GeSi2 (space group I41/amd), +2.4% biaxial strain in the (001) plane, other dimensions held; GFN1-xTB (tight binding); theoretical band gap: 0.2 eV
Sr3SeTe2 (space group P-3m1); WC; formation energy: -2.0 eV/atom
Ag2N2C2SO (space group Pm); TASK; hole mass (harmonic mean over directions): 0.807 m_e
Pt2Te (space group P63/mmc), +4.5% uniaxial strain along [1-100], other dimensions held; CHGNet 0.3.0 (machine-learned potential); energy relative to the unstrained cell: 19.84 meV/atom; uniaxial stress, positive in tension: 6.570 GPa
IrNiCuAl3 (space group P4mm); MACE-MPA-0 (machine-learned potential); lowest optical phonon at the zone centre (negative if imaginary): 94.63 cm⁻¹
strontium yttrium oxide (space group Fd-3m); SevenNet-l3i5 (machine-learned potential); volume: 17 Å³/atom; vs measured: SrY2O4 (Pnma): volume = 14.58 Å³/atom (diffraction)
Ag3AuSe2 (space group R32); GGA-PBEsol; bulk modulus: 54 GPa
MgHfN2 (space group R-3m), on the lattice of MgTiN2; HSE; theoretical smallest direct gap: 3.002 eV
Ti2PtAgAl2 (space group P-6m2); PBEsol+DMFT; largest lasting moment of a d shell in the paramagnet: 0.305 μB; largest instantaneous moment of a d shell: 1.663 μB; mass enhancement of the quasiparticles: 1.237
Mg5S3Se2 (space group Cm), -1.2% biaxial strain in the (001) plane; LDA; energy relative to the unstrained cell: 1.343 meV/atom; mean in-plane stress, positive in tension: -0.765 GPa
Ag2GaAlSe4 (space group I-4); PET-OMat-S+D3(BJ) (machine-learned potential) (remark: without LO-TO splitting); highest zone-center phonon frequency: 351 cm-1
AlBP2 (space group P3m1); LC-ωPBE; volume: 15 Å³/atom
TiTaAl (space group P63/mmc); r²SCAN; resistivity times mean free path, ρλ (along c): 19.16 10⁻¹⁶ Ω m²
KGaGeSe3S (space group P1); PET-OMAD-S+D3(BJ) (machine-learned potential); shear modulus (Hill average): 9.56 GPa; Young's modulus (Hill average): 24.78 GPa; highest zone-centre vibration of the computed cell: 373.5 cm⁻¹; energy of mixing from KGaGeS4 and KGaGeSe4 in the I-4 structure: 1.742 meV/atom; Poisson's ratio (Hill average): 0.296; longitudinal speed of sound in a polycrystal: 2.843 km/s
Sc4TiNbIn6 (space group I4/mmm); WC; density of states within about 0.4 eV of the Fermi level: 0.841 states/eV per atom; largest spin moment on one atom: 0.000 μB
GaAl5P6 (space group P3m1); M06-2X; theoretical band gap: 4.3 eV
YWO4 (space group Cmmm), -2% biaxial strain in the (001) plane; PET-OMAD-S (machine-learned potential); volume: 13 Å³/atom
Pt2Ni2CuRu3 (space group Fmmm), -1% biaxial strain in the (001) plane; GGA-PBEsol (remark: without LO-TO splitting); highest zone-center phonon frequency: 275 cm-1
delafossite copper aluminum oxide (space group R-3m), +0.5% biaxial strain in the (10-10) plane; GGA-PBEsol; theoretical band gap: 1.9 eV
Au3ZnAl2 (space group P4/mmm); HSE (remark: without LO-TO splitting); highest zone-center phonon frequency: 264 cm-1
LiBSe2 (space group I-42d); LDA; theoretical smallest direct gap: 1.706 eV
SnPb3STe3 (space group Pmm2); optB88-vdW (remark: doubtful); hole mass (harmonic mean over directions): 0.162 m_e
RaAuTeF (space group P4/nmm); LDA (remark: without LO-TO splitting); highest zone-center phonon frequency: 230 cm-1
CsSnGaF6 (space group P1), -3.6% uniaxial strain along [001]; HSE; energy relative to the unstrained cell: 1.190 meV/atom; uniaxial stress, positive in tension: -0.539 GPa
Sr2ZnO2Br2 (space group C2/m); HSE; mean electron effective mass: 0.36 m_e
AgCu2GaS4 (space group I-42m); HSE; theoretical band gap: 0.0 eV
MnPt5 (space group Cmmm), +1% biaxial strain in the (010) plane; r²SCAN; lattice constant a: 3.942 Å; lattice constant b: 11.70 Å; lattice constant c: 3.957 Å; density: 18.75 g/cm³; mean distance to the nearest neighbour: 2.740 Å; shortest distance from Mn to its first shell of neighbours: 2.725 Å
TiTaCd2 (space group P4/mmm); r2SCAN+rVV10; theoretical band gap: 0.0 eV
YAg2GaS4 (space group I-4); GGA-PBEsol; volume: 23 Å³/atom
Mg2TiAl (space group P4/mmm), on the lattice of Mg2TiSn; r²SCAN; resistivity times mean free path, ρλ (in the basal plane): 15.64 10⁻¹⁶ Ω m²; resistivity times mean free path, ρλ (along c): 19.86 10⁻¹⁶ Ω m²
Mg2Hf2AsP3 (space group Pm), at 6 GPa; r2SCAN+D3(BJ); volume: 18 Å³/atom
In2Se (space group P-3m1), -0.5% biaxial strain in the (11-20) plane; HSEsol; theoretical band gap: 0.0 eV